Mo4Te3S5 (P1), neutral Te-on-S antisite (site 5 of 5), 24-atom host supercell by optB88-vdW -> calculated widest gap near the Fermi level 0.712 eV, calculated gap between filled and empty levels 0.712 eV
Ga2SeS (P3m1), Br substitutional on Se (site 2 of 2), 1-in-8 replacement by PBE+D3(BJ) (remark: doubtful: the moment doesn't fit the electron count, so bands are partly filled on this k-mesh) -> net spin moment of the cell 0.604 μB, largest spin moment on one atom 0.033 μB
cubic perovskite barium stannate by vdW-DF2 -> volume 16.0 Å³/atom; vs expt.: volume = 13.87 Å³/atom (diffraction)
(0001)-oriented 4H-germanium surface, 20.0 Å film with H-terminated surfaces by RPBE -> work function 4.33 eV
(010)-oriented Ge3Sn surface (P2_1/m), 6.2 Å film with H-terminated surfaces by DFT-r2SCAN -> ionization energy 5.14 eV
AlSc3O6 (R3), neutral Sc-on-Al antisite, 40-atom host supercell by DFT-PBEsol -> mean outward shift of the defect site's first shell of neighbours 0.120 Å, largest shift of a host atom 0.149 Å
(110)-oriented rock-salt tantalum carbide surface (Fm-3m), d_slab = 14.1 Å by DFT-PBEsol -> work function 4.17 eV; vs expt.: TaC (Fm-3m): work function = 3.8 eV
KNbO3 (potassium niobate) (Pm-3m) by PW91 (remark: doubtful: it includes the strain energy of another functional's geometry) -> formation energy -2.59 eV/atom; vs expt.: KNbO3 (orthorhombic perovskite, Amm2): formation enthalpy = -1336 kJ/mol (powder, 298 K, oxide melt solution calorimetry with thermochemical cycle)
As2Si3O9 (P6_3/m), neutral As vacancy, 28-atom cell, chemical potentials of the pure elements by DFT-r2SCAN (remark: doubtful: it includes the strain energy of another functional's geometry) -> formation energy 8.57 eV
TiZr4CN4 (Immm) by DFT-PBEsol -> density of states within about 0.4 eV of the Fermi level 0.327 states/eV per atom
(001)-oriented Cs3HF2 surface (Immm), d_slab = 19.2 Å by HSE06@PBE -> calculated smallest direct gap 3.676 eV
AlAs (aluminum arsenide), (110) surface plane, d_slab = 10.0 Å by RPBE (remark: doubtful: it includes the strain energy of another functional's geometry) -> surface energy 0.61 J/m2
H2FeSO5 (C2/c), Cl substitutional on O (4-fold site), 1-in-20 replacement by DFT (LDA) -> calculated gap between filled and empty levels 0.000 eV
(110)-oriented WGeSi surface (I4mm), d_slab = 18.4 Å by rev-vdW-DF2 -> surface energy 2.19 J/m2
GeSiO4 (C222_1), neutral Ge-on-Si antisite, 24-atom host supercell by DFT-PBEsol -> mean outward shift of the defect site's first shell of neighbours 0.121 Å, largest shift of a host atom 0.138 Å
W3Nb (Cmmm), neutral W vacancy (8-fold site), in the tungsten-rich limit, using a cell of 36 atoms by DFT-PBEsol -> formation energy 4.10 eV
(100)-oriented Pt2YSi2 surface (P4/nmm), d_slab = 8.4 Å by DFT-PBEsol (remark: doubtful: it includes the strain energy of another functional's geometry) -> surface energy 1.52 J/m2
(11-20)-oriented Si2CGe surface (P3m1), d_slab = 6.9 Å by DFT-PBE -> electron affinity 4.29 eV
Te (tellurium) (Pm-3m), (001) surface plane, d_slab = 12.8 Å by DFT-r2SCAN -> work function 4.87 eV; vs expt.: Te (A8, P3121): work function = 4.73 eV (thermionic)
(100)-oriented Ga2InN3 surface (Cmc2_1), d_slab = 10.0 Å by HSE06@PBE -> calculated smallest direct gap 2.177 eV
(11-20)-oriented CuAgCl2 surface (P3m1), d_slab = 7.9 Å by PBE+D3 -> calculated smallest direct gap 1.360 eV
(11-20)-oriented MoHfN2 surface (P-6m2), d_slab = 7.2 Å by DFT-PBE -> work function 3.08 eV
Li3PS4 (I-42m) by SevenNet-0+D3(BJ) (machine-learned potential) -> volume 18.5 Å³/atom
(010)-oriented Co2WVSi2 surface (Pmc2_1), d_slab = 13.6 Å by DFT-r2SCAN -> density of states within about 0.2 eV of the Fermi level 0.856 states/eV per atom